Calculated properties

Si2(CN2)N2 (space group Aea2), compare: mixture by DFT (PBE) -> E_g (PBE) 4.38 eV
SiPoO4 (space group I41/amd) by r2SCAN meta-GGA -> formation energy per atom -2.02 eV atom⁻¹
PtSnSb (space group P2/m) by r2SCAN meta-GGA -> formation energy per atom -0.47 eV atom⁻¹
BaLa4Cu5O13 (space group P4/m) by r2SCAN meta-GGA -> cell volume per atom 12.4 Å³/atom
Ge solute in (001)-oriented Si (−1.5% strain) in contact with H at Δμ = −0.15 eV by VASP (PBE) -> E_surf 0.391 J m⁻², threshold chemical potential for clearing -0.934 eV, avg. surface stress 0.645 N/m, distance in chemical potential to a phase boundary 0.050 eV, energy change on segregation -0.0388 eV
Tb2ScNi2 (space group C2/m) by r2SCAN meta-GGA -> cell volume per atom 21.1 Å³/atom
CsPbBr3 (space group R-3) by r2SCAN+rVV10 -> cell volume per atom 42.1 Å³/atom; vs experiment: CsPbBr3 (Pnma): volume 39.83 Å³/atom (diffraction)
ReIr (space group Pmma), (101) surface by r2SCAN meta-GGA -> work function Φ 4.80 eV
TiN: the TiN(001) surface with 1 O, 1 Si, 2 Ti and 2 H added, and 1 N removed, structure ac3f00 by our DFT code (PBEsol) -> E − E_start -2.52 eV
Ag(100)|NiO|ZnO|NiO at +0.7% strain by VASP (PBE+U) -> Φ 3.61 eV, ΔE_ordering 59.1 meV, work of separation per unit area 0.475 J m⁻²
LuNiC2 (space group Amm2) by r2SCAN+rVV10 -> formation energy per atom -0.44 eV atom⁻¹
CeZr3 (space group Pm-3m), (100) surface by DFT (PBE) -> surface formation energy 1.21 J m⁻²
benitoite-type BaSi4O9 by DFT (PBEsol) -> cell volume per atom 12.3 Å³/atom
Ni3Bi2Sb2 (space group P-3m1) by r2SCAN meta-GGA -> ρ 9.67 g cm⁻³, atomisation energy per atom 3.51 eV atom⁻¹, D(E_F) 0.475 per eV per atom
sodium-doped SnSe with a dopant concentration of 10^19.58 cm⁻³, grown at 520 °C and anion share 1 by VASP (PBEsol with hybrid band edges) (remark: in holes, at the solubility limit) -> log10 of the maximum achievable doping in cm⁻³ 20.10
NaLiO2 (space group P63/mmc) by r2SCAN meta-GGA -> formation energy per atom -1.39 eV atom⁻¹